Formula	Symmetry	System	Functional	Remark	Result	expt.
ordered Hf<sub>0.25</sub>Ti<sub>0.75</sub>O<sub>2</sub>	C2/m	-	GW (G0W0 from PBE)	-	calculated E<sub>g</sub>^dir 3.346 eV	-
gamma-N<sub>4</sub>Si<sub>3</sub>	-	-	DFT (PBEsol)	-	calculated E<sub>g</sub>^dir 3.313 eV	band gap 4.8 eV (cubic spinel, powder, soft X-ray absorption and emission spectroscopy)
As<sub>2</sub>PbSi	-	ultrathin sheet	DFT (PBE)	doubtful	valence band maximum below the vacuum level 3.78 eV	-
GeHf<sub>2</sub>O<sub>8</sub>Zr	Amm2	-	mBJ	-	conduction-band effective mass 0.84 mₑ	-
Al<sub>6</sub>TaTi	Cmmm	under biaxial strain of -3% in the (010) plane	r2SCAN meta-GGA	-	longest Ti–neighbour distance in the first coordination sphere 2.846 Å; out-of-plane strain ε<sub>⊥</sub> for the (010) orientation 1.157 %	-
NaRbSe	Cmcm	-	DFT (PBE)	doubtful	harmonic average of the effective mass of holes over crystal directions 0.793 mₑ	-
ordered Ge<sub>0.2</sub>Si<sub>0.8</sub>	R3m	uniaxial strain ∥ [0001]: -2%	GFN1-xTB (tight binding)	-	energy difference ΔE with respect to the unstrained lattice 3.841 meV per atom; σ<sub>uniaxial</sub> (tensile > 0) -2.741 GPa	-
CrGeTe<sub>3</sub>	-	ultrathin sheet	HSEsol	-	maximum spin magnetic moment on a single atom 3.265 μB	-
Al<sub>3</sub>O<sub>6</sub>Sc	R3	-	rigid-ion Morse (force field)	-	B<sub>0</sub> 249 GPa	-
Co<sub>3</sub>Ni<sub>2</sub>Si<sub>10</sub>	C2/m	-	PET-OMat-S (machine-learned potential)	-	lowest ω<sub>opt</sub>(Γ) (< 0 if imaginary) 64.58 cm^-1	-
Cd2Sn2AsP3	Cm	-	DFT (PBE)	-	enthalpy of formation -0.10 eV atom⁻¹	-
CMo<sub>4</sub>N<sub>5</sub>Ta<sub>2</sub>	P3m1	under biaxial strain of +1% in the (0001) plane	MACE-MPA-0 (machine-learned potential)	-	average volume per atom 10.6 Å³/atom	-
ordered WS<sub>1.25</sub>Te<sub>0.75</sub>	P3m1	uniaxial strain ∥ [1-100]: -1%	vdW-DF-cx	-	energy difference ΔE with respect to the unstrained lattice 1.016 meV per atom; σ<sub>uniaxial</sub> (tensile > 0) -1.852 GPa	-
CO<sub>8</sub>Si<sub>3</sub>	P3	-	DFT (PBE)	-	average volume per atom 13.6 Å³/atom	-
Ge<sub>2</sub>Sb<sub>2</sub>Se<sub>2</sub>Te<sub>3</sub>	Cm	-	MACE-MPA-0 (machine-learned potential)	-	lowest ω<sub>opt</sub>(Γ) (< 0 if imaginary) -99.11 cm^-1	-
InGaO3	Cm	-1% uniaxial strain along [010]	SevenNet-0 (machine-learned potential)	-	energy difference ΔE with respect to the unstrained lattice 0.677 meV per atom; σ<sub>uniaxial</sub> (tensile > 0) -1.697 GPa	-
ordered W<sub>0.25</sub>Mo<sub>0.75</sub>S<sub>2</sub>	Pmm2	under biaxial strain of -1% in the (010) plane	GFN1-xTB (tight binding)	doubtful: it relaxed to a cell whose proportions differ from the given one's by over 8%	conduction-band effective mass 0.88 mₑ	-
SnGe	Fmmm	-	SCAN	-	average DOS within approximately ±0.2 eV of the Fermi level 0.370 states/eV per atom; average band velocity magnitude at E<sub>F</sub> 9.277 10⁵ m/s	-
AlCd<sub>2</sub>NbS<sub>6</sub>	R3	under biaxial strain of +1.5% in the (11-20) plane	DFT (PBE)	-	energy difference ΔE with respect to the unstrained lattice 2.232 meV per atom; mean in-plane normal stress in the tension-positive convention 1.199 GPa	-
Ge<sub>3</sub>Sc<sub>2</sub>Se<sub>3</sub>Te<sub>3</sub>	C2/m	-	SevenNet-l3i5 (machine-learned potential)	without LO-TO splitting	highest optical phonon frequency at Γ 183 cm^-1	-
C<sub>7</sub>NbTa<sub>6</sub>	Immm	under biaxial strain of -0.5% in the (001) plane	r2SCAN meta-GGA	-	average volume per atom 11.0 Å³/atom	-
SbScSeTe<sub>2</sub>	R3m	-	DFT-LDA	doubtful	average DOS within approximately ±0.2 eV of the Fermi level 0.020 states/eV per atom	-
ordered Sn<sub>0.5</sub>Si<sub>0.5</sub>C	P6<sub>3</sub>mc	under biaxial strain of -2.4% in the (0001) plane	DFT (PBE)	-	energy difference ΔE with respect to the unstrained lattice 20.07 meV per atom; mean in-plane normal stress in the tension-positive convention -10.40 GPa	-
PdAu	R-3m	+3.6% biaxial strain in the (10-10) plane, other dimensions held	DFT (PBEsol)	-	average band velocity magnitude at E<sub>F</sub> 4.942 10⁵ m/s; energy difference ΔE with respect to the unstrained lattice 45.83 meV per atom; mean in-plane normal stress in the tension-positive convention 11.80 GPa	-
O<sub>4</sub>SiTi	P-3m1	-	r2SCAN meta-GGA	-	conduction-band effective mass 1.29 mₑ	-
C<sub>3</sub>Si<sub>2</sub>Sn	P3m1	-	optB88-vdW	doubtful: it includes the strain energy of another functional's geometry	enthalpy of formation 0.22 eV atom⁻¹	-
cubic AlLaO<sub>3</sub>	Pm-3m	+3% [001] uniaxial strain, lateral dimensions fixed	WC	-	energy difference ΔE with respect to the unstrained lattice 9.921 meV per atom; σ<sub>uniaxial</sub> (tensile > 0) 9.481 GPa	-
GeSi<sub>2</sub>	P-3m1	-	DFT-LDA	-	calculated E<sub>g</sub> 0.31 eV	-
Co<sub>2</sub>CuNi	Pmm2	-	EAM (force field)	-	average volume per atom 11.3 Å³/atom	-
AlCo<sub>2</sub>Ta	P4/mmm	-	DFT (PBE)	-	calculated E<sub>g</sub> 0.00 eV	-
ordered Sn<sub>0.125</sub>Si<sub>0.875</sub>	Amm2	-	GFN1-xTB (tight binding)	-	average volume per atom 23.0 Å³/atom	-
AlInO<sub>5</sub>Zn<sub>2</sub>	P6<sub>3</sub>/mmc	under biaxial strain of -1% in the (0001) plane	WC	-	energy difference ΔE with respect to the unstrained lattice 1.993 meV per atom; mean in-plane normal stress in the tension-positive convention -2.953 GPa	-